DFT-r2SCAN gives LiHgInPb (P2/m) a total magnetic moment per atom of 0.00 Bohr magnetons per atom.
r²SCAN+rVV10 predicts that CuBr (P-3m1) has a ΔHf of -0.31 eV per atom. In experiments on CuBr (F-43m), the formation enthalpy is -25.3 kcal/mol, or -0.549 eV/atom (298 K).
DFT-PBE gives potassium tetrachloroferrate(III) (Ama2) a largest atomic magnetic moment of 3.63 Bohr magnetons, a magnetization of 0.00 T and an E(lowest non-FM order) − E(FM) of -0.5 meV per magnetic atom.
DFT-r2SCAN gives CeThC (P4/nmm) an average volume per atom of 24.2 A^3/atom.
r²SCAN+U gives Li2MnOF3 (C2/m) a calculated Eg (direct) of 2.46 eV.
DFT-r2SCAN predicts that LaYNiMnO6 (P21) has a ΔHf of -2.84 eV per atom.
DFT-HSE06 gives NaBaBi (P-62m) a calculated Eg (direct) of 0.84 eV and a calculated fundamental gap including spin–orbit effects of 0.39 eV.
r²SCAN+U gives nickel oxyhydroxide (Pmn21) a ΔHf of -1.01 eV per atom. In the lab, NiO(OH) (phase not stated) shows a formation enthalpy of -391.2 kJ/mol, or -1.014 eV/atom (298 K).
DFT-r2SCAN predicts that EuPtSi2 (Cmcm) has a total magnetic moment per atom of 0.00 Bohr magnetons per atom.
DFT-r2SCAN predicts that potassium borohydride (Pm-3n) has an average volume per atom of 17.4 A^3/atom. As measured, KBH4 (P42/nmc) has a volume of 12.01 Å³/atom (diffraction).
the Bethe-Salpeter equation (on r²SCAN's bands) predicts that AcNbO4 (I41/a) has a BSE-calculated electron–hole binding energy of the lowest-lying spin-singlet exciton of 1.384 eV, an energy of the first bright exciton relative to the lowest singlet exciton of 209 meV, a total oscillator strength of the first bright excitonic transition of 0.35 per nm³, an oscillator strength of the first bright exciton along its strongest polarization direction of 1.1 per nm³ and an E(S1) − E(T1) of 168.4 meV.
r²SCAN+D4 gives LiOH·3H2O (Pm) a calculated band-gap energy of 5.62 eV.